First-principles data

According to MACE-MPA-0 (machine-learned potential), Ni6CuCo (space group P4/mmm) has an average volume per atom of 11.0 Å³/atom. According to r²SCAN, Co2N (space group Pbcn) has an average volume per atom of 8.9 Å³/atom. Experiment gives Co2N (Pnnm) a volume of 9.52 Å³/atom (diffraction). According to HSE, LaYbSe2S (space group Cmc21) (uniaxial strain ε = +0.75% along [010]) (remark: 4f levels left out) has a calculated band-gap energy of 1.31 eV. According to r²SCAN, FeCdGe2As4 (space group I-4) has a DOS near EF (about ±0.2 eV) of 0.129 states/eV per atom, a DOS spin polarization near EF of -26.24 % and a maximum local spin moment of 3.273 Bohr magnetons. According to SevenNet-0 (machine-learned potential), BaTa4O6 (space group P4/mmm) has a lowest Γ-point phonon frequency excluding acoustic modes (imaginary reported as negative) of 66.64 1/cm. According to r²SCAN, Cu2PtNiAl4 (space group Fmm2) has a D_calc of 7.818 g/cm^3, a ⟨dNN⟩ of 2.518 Å, a lattice constant a of 5.912 Å, a length of lattice vector b of 11.85 Å and a c of 11.85 Å. At the r²SCAN level, LuCrO4 (space group I41/amd) (spins ferromagnetic) shows a lattice constant a of 7.029 Å, a c of 6.192 Å, a D_calc of 6.316 g/cm^3 and a ⟨dNN⟩ of 1.797 Å. In the lab, LuCrO4 (I41/amd) shows a = 7.027, c = 6.2 Å (diffraction). According to HSE, Hg6S2SeTe3 (space group C2/m) (same cell size and shape as Pb6S2SeTe3) has a calculated band-gap energy of 0.00 eV. According to HSE, NbCo2Al3 (space group P4/mmm) (remark: doubtful: it includes the strain energy of another functional's geometry) has a ΔHf of -0.44 eV/atom. According to GGA-PBEsol, UNiP2 (space group P4/nmm) (+1.5% biaxial strain in the (001) plane) has an average volume per atom of 15.5 Å³/atom. At the r²SCAN level, Hf5AlRh4 (space group P4/mmm) (under 4.5 GPa) shows an average volume per atom of 16.9 Å³/atom. At the HSE level, Y3Cu3SeS5 (space group P31m) shows a D_calc of 4.576 g/cm^3, a ⟨dNN⟩ of 2.429 Å, a lattice constant a of 6.870 Å, a c of 6.185 Å and an average nearest-neighbor distance at the 6-coordinate Y site of 2.760 Å. According to HSE, Mg5PbSSe5 (space group R3) (on the lattice of Mg5HgSSe5) has a ⟨dNN⟩ of 2.530 Å and an average nearest-neighbor distance at the 4-coordinate Pb site of 2.881 Å. According to r²SCAN, C2H6N10O2 (space group P-1) (remark: doubtful) has a directionally averaged hole effective mass (harmonic mean) of 4.795 m0. At the MACE-MPA-0+D3(BJ) (machine-learned potential) level, Ba2LaRuO6 (space group P-1) shows an average volume per atom of 15.8 Å³/atom. As measured, Ba2LaRuO6 (P-1) has a volume of 15.59 Å³/atom (diffraction). According to DFT-LDA, Ga3AlBAs5 (space group R3m) has an average volume per atom of 20.5 Å³/atom. At the r²SCAN+rVV10 level, TiSnPtTe6 (space group Cm) shows a D_calc of 7.105 g/cm^3, a ⟨dNN⟩ of 2.755 Å, a lattice constant a of 15.10 Å, a length of lattice vector b of 3.998 Å, a c of 9.093 Å and an angle β between the conventional lattice vectors a and c of 106.3 °. According to PBEsol+DMFT, Co2Al3 (space group I4/mmm) (at 4.5 GPa) has a maximum PM-phase persistent d-shell moment of 0.284 Bohr magnetons, a maximum equal-time d-shell moment of 1.323 Bohr magnetons and a mass enhancement m*/m of 1.580. At the HSE level, SrReTeO6 (space group P312) (remark: doubtful: the run may have ended in a false, metastable or unconverged electronic or spin state) shows a calculated band-gap energy of 0.00 eV. At the CHGNet 0.3.0 (machine-learned potential) level, Ir5Au (space group Cmmm) (biaxially strained by +2% in the (100) plane, cell otherwise fixed) shows an E(ε) − E(0) of 22.91 meV atom⁻¹ and a mean in-plane normal stress in the tension-positive convention of 11.16 GPa. According to GGA-PBEsol, ZrMnGaC (space group P-6m2) has a ΔHf of -0.40 eV/atom. According to HSE, FeRh4AuGa2 (space group P4/mmm) ((001) in-plane biaxial strain of +1.5%) has a DOS near EF (about ±0.2 eV) of 0.300 states/eV per atom, a DOS spin polarization near EF of -22.37 % and a maximum local spin moment of 3.656 Bohr magnetons. At the GGA-PBEsol level, LiZrPt2 (space group P4/mmm) shows an elastic stiffness coefficient c33 of 308.6 GPa, an elastic stiffness coefficient c44 of 44.98 GPa, a polycrystalline shear wave velocity of 2.047 km/s and an elastic Debye temperature θD of 272.9 K. At the r²SCAN level, cubic perovskite SrTaO3 ((110) in-plane biaxial strain of +4.5%) shows a calculated band-gap energy of 0.00 eV. According to r²SCAN+D3(BJ), Zr4Pd5In (space group P4/mmm) (uniaxial strain ε = +1% along [110]) has a DOS near EF (about ±0.2 eV) of 0.910 states/eV per atom. At the HSE06@PBE level, KSnAs (space group P63mc) shows a calculated band-gap energy of 0.66 eV. When it is measured, the optical gap is 0.65 eV (from a Tauc plot for an indirect gap, at an unstated temperature, by diffuse reflectance). According to PBEsol+DMFT, BeFe2Si (space group P4/mmm) has a maximum PM-phase persistent d-shell moment of 0.358 Bohr magnetons, a maximum equal-time d-shell moment of 1.646 Bohr magnetons and a mass enhancement m*/m of 1.514. According to r²SCAN, TaV2Ge2 (space group P4/mbm) (uniaxial strain ε = +1% along [100]) has an average volume per atom of 14.8 Å³/atom. At the r²SCAN+rVV10 level, C10H4F2O2Te (space group Pnma) shows an average volume per atom of 11.9 Å³/atom. According to GGA-PBEsol, Ba6NiAu (space group P-31c) has a compression modulus of 14 GPa. At the DD-RSH-CAM level, Mg2GeS4 (space group P-3m1) (same cell size and shape as Mg2SiS4) shows a calculated band-gap energy of 3.36 eV. At the MACE-MPA-0 (machine-learned potential) level, Sn5Ge10Pb (space group P3m1) shows a lowest Γ-point phonon frequency excluding acoustic modes (imaginary reported as negative) of 19.95 1/cm.